Simulation summary

When cubic perovskite BTO (+0.5% axial strain in the [110] direction) is calculated with GGA-PBEsol, the ρ$_{calc}$ is 6.116 g/cm^3, the mean nearest-neighbour distance is 2.156 Å, the smallest first-neighbour distance of oxygen is 1.988 Å, the longest O–X distance (X = first-shell neighbor) is 1.995 Å and the mean lateral strain ε$_{lat}$ is -0.112 %. When unstrained BaTiO3 (cubic, Pm-3m) is measured, the density is 6.017 g/cm³ (above 393 K).

We ran GGA-PBE on GeHfO$_3$ (No. 221) and found that its ρ$_{calc}$ is 7.232 g/cm^3, its mean nearest-neighbour distance is 2.217 Å, its lattice parameter along the a axis is 4.095 Å and its ⟨d⟩ from the Ge site to its 12 NNs is 2.896 Å.

When B1 cesium chloride is calculated with GGA-PBEsol, the ρ$_{calc}$ is 3.405 g/cm^3, the mean nearest-neighbour distance is 3.450 Å, the lattice parameter along the a axis is 6.899 Å and the ⟨d⟩ from the Cs site to its 6 NNs is 3.450 Å. In the lab, CsCl (Fm-3m) shows a density of 3.23 g/cm³ (halite type, high-temperature phase) and a = 7.11 Å (β (B1, rock-salt), high-temperature phase, above 730 K).

We ran GGA-PBE on ordered Si$_{0.5}$Ge$_{2.5}$P$_4$ (No. 6) and found that its ρ$_{calc}$ is 3.256 g/cm^3, its mean nearest-neighbour distance is 2.329 Å, its lattice parameter along the a axis is 9.880 Å, its unit cell dimension b is 3.801 Å, its c-axis lattice parameter is 9.948 Å and its angle β between the conventional lattice vectors a and c is 119.3 degrees.

We ran GGA-PBEsol on ZrNi4Pd (F-43m) and found that its ρ$_{calc}$ is 9.556 g/cm^3, its mean nearest-neighbour distance is 2.497 Å, its lattice parameter along the a axis is 6.698 Å and its ⟨d⟩ from the Pd site to its 16 NNs is 2.807 Å.

When intermetallic PdPtNi$_6$ (No. 123) is calculated with GGA-PBEsol, the ρ$_{calc}$ is 11.69 g/cm^3, the mean nearest-neighbour distance is 2.540 Å, the lattice parameter along the a axis is 3.594 Å, the c-axis lattice parameter is 7.187 Å and the ⟨d⟩ from the Pd site to its 12 NNs is 2.543 Å.

We ran GGA-PBE on lanthanum scandium aluminum oxide (LaScAl$_2$O$_6$) (No. 44) and found that its ρ$_{calc}$ is 5.264 g/cm^3, its mean nearest-neighbour distance is 1.977 Å, its lattice parameter along the a axis is 5.347 Å, its unit cell dimension b is 7.487 Å, its c-axis lattice parameter is 5.260 Å and its ⟨d⟩ from the Sc site to its 5 NNs is 2.179 Å.

When scandium monogermanide (ScGe) (No. 63) is calculated with GGA-PBE, the ρ$_{calc}$ is 5.048 g/cm^3, the mean nearest-neighbour distance is 2.705 Å, the lattice parameter along the a axis is 4.026 Å, the unit cell dimension b is 10.14 Å, the c-axis lattice parameter is 3.790 Å and the ⟨d⟩ from the Sc site to its 15 NNs is 3.252 Å. When it is measured, a = 4.007, b = 10.06, c = 3.762 Å (powder, diffraction, on the paper's own axes).

We ran GGA-PBEsol on barium lead zirconium oxide (BaPbZr$_2$O$_6$) (No. 123) and found that its ρ$_{calc}$ is 7.201 g/cm^3 and its lattice parameter along the a axis is 4.158 Å.

We ran PBE+D3(BJ) on Re2 S1 Se2 Te1 (P-3m1, No. 164) and found that its ρ$_{calc}$ is 9.638 g/cm^3, its mean nearest-neighbour distance is 2.507 Å, its lattice parameter along the a axis is 3.283 Å, its c-axis lattice parameter is 25.46 Å and its ⟨d⟩ from the Re site to its 6 NNs is 2.545 Å.

We ran GGA-PBEsol on tantalum molybdenum boride (TaMoB$_4$) (No. 47) and found that its ρ$_{calc}$ is 10.01 g/cm^3, its mean nearest-neighbour distance is 1.969 Å, its lattice parameter along the a axis is 3.044 Å, its unit cell dimension b is 3.308 Å, its c-axis lattice parameter is 5.274 Å and its ⟨d⟩ from the Ta site to its 12 NNs is 2.419 Å.

We ran PBE+D3(BJ) on VPtS$_2$Se$_2$ (No. 10) and found that its ρ$_{calc}$ is 6.934 g/cm^3, its mean nearest-neighbour distance is 2.418 Å, its lattice parameter along the a axis is 5.278 Å, its unit cell dimension b is 3.480 Å, its c-axis lattice parameter is 6.103 Å and its angle β between the conventional lattice vectors a and c is 90.58 degrees.